DFT results

Compound & Space group & Case & experiment & Functional & Result \\
\hline
cubic Al1 Co1 Fe1 Ti1 & F4̄3m, No. 216 & - & - & r2SCAN meta-GGA & calculated E_gap 0.43 eV \\
TlWCl5 & C2/m & - & - & r2SCAN meta-GGA & ρ_calc 5.01 g cm⁻³; energy relative to competing phases 78 meV/atom; cohesive energy per atom 3.41 eV atom⁻¹ \\
Ca2PuF7 & Immm & - & - & r2SCAN meta-GGA & calculated E_gap 0.98 eV \\
tetragonal Be1 Li2 O2 & I4̄2d, No. 122 & - & - & r2SCAN meta-GGA & calculated E_gap 7.44 eV \\
tetragonal B3 Cr4 Re1 & I4/mcm, No. 140 & - & - & r2SCAN meta-GGA & largest atomic magnetic moment 1.20 μ_B; net magnetization 0.00 T; abs((N_↑ − N_↓)/(N_↑ + N_↓)) at E_F 0.0 %; energy gain of the FM state over the most stable alternative spin configuration -13 meV per magnetic atom \\
trigonal Cl5 F1 Mg3 & P31m, No. 157 & - & - & r2SCAN+rVV10 & atomic volume 21.0 Å³/atom \\
rhombohedral Cl6 Cs2 Cu1 In1 & R3̄m, No. 166 & - & - & HSE06 hybrid DFT & calculated E_gap 1.85 eV \\
tetragonal MnF (manganese(I) fluoride) & I4/mmm, No. 139 & transition: Néel & - & r2SCAN+U fit to orders & Curie–Weiss temperature Θ_CW from exchange parameters fitted to magnetic orderings -489 K; magnon band width W_mag (fit to spin configurations) 62 meV; magnon speed from a fit to the energies of magnetic configurations 11.8 km s⁻¹ \\
ZnSnP2 & Pmc21 & - & ZnSnP2 (chalcopyrite, I-42d): band gap = 1.6 eV & HSE06 hybrid DFT & calculated E_gap 1.41 eV \\
InAl4P5 & R3m & - & - & r2SCAN meta-GGA & net spin moment 0.00 μB/atom \\
monoclinic Cu1 Li4 O6 Te1 & C2/m, No. 12 & - & - & r2SCAN meta-GGA & largest atomic magnetic moment 0.65 μ_B; net magnetization 0.00 T; energy gain of the FM state over the most stable alternative spin configuration -25.1 meV per magnetic atom \\
monoclinic K1 O8 Os1 P2 & C2/m, No. 12 & - & - & r2SCAN meta-GGA & ρ_calc 4.13 g cm⁻³; energy relative to competing phases 5 meV/atom; cohesive energy per atom 5.21 eV atom⁻¹ \\
tetragonal F11 K3 Pb2 & I4/mmm, No. 139 & - & - & r2SCAN meta-GGA & calculated minimum direct band gap 3.81 eV \\
RbAg2VS4 & Ama2 & - & - & r2SCAN+rVV10 & calculated E_gap 1.11 eV \\
tetragonal As1 F1 Mn1 Sr1 & P4/nmm, No. 129 & - & - & r2SCAN meta-GGA & energy gain ΔE of the lowest spin order identified, collinear or noncollinear, vs. the candidate's own order 0.0 meV per magnetic atom; non-collinear energy gain ΔE at fixed cell and atomic positions 0.0 meV per magnetic atom; energy gain of noncollinear order over the lowest collinear state 0.0 meV per magnetic atom; stabilisation energy of non-coplanar magnetic order with respect to the lowest-energy planar or collinear order 0.0 meV per magnetic atom; energy of the FM state above the lowest magnetic order (collinear or noncollinear) 479 meV per magnetic atom; net magnetization μ₀M with unconstrained spin directions 0.00 T \\
CuI & P-3m1 & - & - & r2SCAN+rVV10 & net spin moment 0.00 μB/atom \\
TiAl3-type Pd₃In & I4/mmm, No. 139 & - & - & r2SCAN meta-GGA & calculated E_gap 0.00 eV \\
rhombohedral Cl6 Cu1 Fe1 & R3, No. 146 & element: Li & - & r2SCAN+rVV10 & average binding energy E_b of Li in the voids of the host lattice 4.18 eV atom⁻¹; average Li insertion potential vs. Li metal 4.18 V; volume expansion upon Li insertion 5.0 %; number of Li atoms inserted per formula unit 1; energy above competing phases after full Li insertion 11 meV/atom \\
hexagonal Sb1 Ti1 V1 & P6₃/mmc, No. 194 & no spin & - & r2SCAN meta-GGA & atomic volume 16.9 Å³/atom \\
triclinic Cr1 Mn3 O8 & P1, No. 1 & - & - & r2SCAN+U & atomic volume 11.4 Å³/atom \\
cubic Cr1 F6 K3 & Fm3̄m, No. 225 & - & - & r2SCAN+U & largest atomic magnetic moment 2.40 μ_B; net magnetization 0.21 T; energy gain of the FM state over the most stable alternative spin configuration 0.0 meV per magnetic atom \\
triclinic Co3 K5 O8 & P1, No. 1 & - & - & r2SCAN+U & heat of formation -1.33 eV atom⁻¹ \\
tetragonal Ag1 Bi1 O1 S1 & P4/nmm, No. 129 & - & - & DD-r2SCANH with spin-orbit coupling & excess of the smallest direct bandgap over the fundamental bandgap at the DD-r2SCANH level 0.34 eV \\
triclinic Br1 Cl2 P1 & P1̄, No. 2 & - & - & r2SCAN+D4 & heat of formation -0.70 eV atom⁻¹ \\